Formula; Symmetry; Theory; Computed minimum direct band gap [eV]; measured
MoTe2; P-6m2; r2SCAN+rVV10; 1.157; MoTe2 (P63/mmc): smallest direct gap 1.03 eV (room-temperature photoluminescence)